We ran DFT (PBE) on NaTiSi2O6 in C2/c (-1.5% uniaxial strain along [100]) and found that its maximum spin magnetic moment on a single atom is 0.838 μ_B, its strain energy is 1.396 meV/atom and its applied uniaxial stress (σ > 0 for tension) is -2.472 GPa. We ran DFT (r2SCAN) on Bi₂FeAlO₆ in R-3 (+2% equibiaxial strain in (0001), other strain components zero) and found that its maximum spin magnetic moment on a single atom is 4.114 μ_B. When VWO₅ in Pmn2₁ (ferromagnetic (001) sheets with alternating magnetization) is calculated with PBE+U, the maximum spin magnetic moment on a single atom is 1.004 μ_B. We ran PBE+U on NaCrSe₂ in R-3m (+3% equibiaxial strain in (0001)) and found that its maximum spin magnetic moment on a single atom is 3.396 μ_B. Experimentally, unstrained NaCrSe2 (R-3m) has an ordered moment of 2.3 μB (for Cr, neutron diffraction). We ran PBE+U on LiFeSb2O7 in C2 and found that its maximum spin magnetic moment on a single atom is 4.300 μ_B. When Ba₂CoTaO₆ in P4/mmm is calculated with HSE03, the maximum spin magnetic moment on a single atom is 2.585 μ_B. We ran HSEsol on HfVO4 in Pmc21 and found that its maximum spin magnetic moment on a single atom is 0.771 μ_B. We ran DFT (r2SCAN) on CdNi₂S₂O₁₀ in Fddd and found that its maximum spin magnetic moment on a single atom is 1.650 μ_B. We ran PBE+U on MgPtMnO₄ in Imma (magnetic ordering: ferromagnetic) and found that its maximum spin magnetic moment on a single atom is 3.788 μ_B. We ran DFT (PBEsol) on VNbO4 in Cmmm (on the lattice of TaNbO4) (remark: doubtful) and found that its maximum spin magnetic moment on a single atom is 1.167 μ_B. When Ba₂NiNbO₆ in Fm-3m is calculated with DFT (r2SCAN), the maximum spin magnetic moment on a single atom is 1.220 μ_B. We ran DFT-LDA on LaBiFe₂O₆ in R3 (+2% equibiaxial strain in (0001)) and found that its maximum spin magnetic moment on a single atom is 3.880 μ_B. We ran DFT (r2SCAN) on Zn6MnO8 in Fm-3m and found that its maximum spin magnetic moment on a single atom is 2.562 μ_B. When KVW2O9 in Cmmm is calculated with DFT (r2SCAN), the maximum spin magnetic moment on a single atom is 0.000 μ_B. We ran PBE+U on Gd₂Ru₂In₃ in Pnma and found that its maximum spin magnetic moment on a single atom is 6.950 μ_B. When NiWO4 in P2/c is calculated with revPBE, the maximum spin magnetic moment on a single atom is 1.586 μ_B. Measurements on it find an ordered moment of 2.25 μB (single crystal, for Ni, single-crystal neutron diffraction). When NaLiCr₂F₈ in Immm (+0.8% equibiaxial strain in (100)) is calculated with revPBE, the maximum spin magnetic moment on a single atom is 2.771 μ_B. We ran SCAN on HfWTi₂O₈ in Pmmm and found that its maximum spin magnetic moment on a single atom is 0.920 μ_B. We ran DFT (PBE) on FePb₂TaO₆ in Fm-3m (uniaxial strain ε = -3% along [001]) (remark: not the ground state) and found that its maximum spin magnetic moment on a single atom is 3.990 μ_B, its strain energy is 6.617 meV/atom and its applied uniaxial stress (σ > 0 for tension) is -5.406 GPa. Experimentally, unstrained FePb2TaO6 (alloy, R3m) has an ordered moment of 3.08 μB (for Fe, 10 K, neutron powder diffraction). When Y₆CoBr₁₀ in P-1 is calculated with DFT (PBE), the maximum spin magnetic moment on a single atom is 0.151 μ_B. When FeOF in Pmn2₁ is calculated with DFT (r2SCAN), the maximum spin magnetic moment on a single atom is 3.988 μ_B. Experimentally, FeOF (P42/mnm) has an ordered moment of 4.8 μB (for Fe, 4.2 K). When ScBi₂FeO₆ in R3 is calculated with DFT (r2SCAN), the maximum spin magnetic moment on a single atom is 4.090 μ_B. We ran DFT (r2SCAN) on Na₄CuPdF₈ in P-1 and found that its maximum spin magnetic moment on a single atom is 0.763 μ_B. When LiFeAsO4 in Pnma (on the lattice of LiFePO4) is calculated with DFT-LDA, the maximum spin magnetic moment on a single atom is 3.557 μ_B. We ran DFT (PBEsol) on Cr₂AlVSe₆ in R3 and found that its maximum spin magnetic moment on a single atom is 2.924 μ_B. When Rb₃KCr₂O₅ in C2/c is calculated with PBE+U, the maximum spin magnetic moment on a single atom is 2.800 μ_B. When Zn₃Cu₅O₈ in P4mm is calculated with r²SCAN+rVV10, the maximum spin magnetic moment on a single atom is 0.211 μ_B. We ran DFT (r2SCAN) on V₂SO₆ in P4₂/mnm and found that its maximum spin magnetic moment on a single atom is 1.180 μ_B. We ran DFT (r2SCAN) on Sr₂Mg₂NiF₁₀ in C2/m and found that its maximum spin magnetic moment on a single atom is 1.760 μ_B. When RbFeCl₃ in P6₃/mmc is calculated with DFT (r2SCAN), the maximum spin magnetic moment on a single atom is 3.544 μ_B. As measured, it has an ordered moment of 2 μB (for Fe, 1.6 K, neutron powder diffraction). When HCrO₂ in I4/m is calculated with DFT-LDA, the maximum spin magnetic moment on a single atom is 2.707 μ_B and the relative total energy (Cmcm phase taken as zero) is 96.78 meV/atom. When MnBiTe₃ in C2/m (+4.5% [001]/[010] shear strain) is calculated with DFT-LDA, the maximum spin magnetic moment on a single atom is 3.417 μ_B.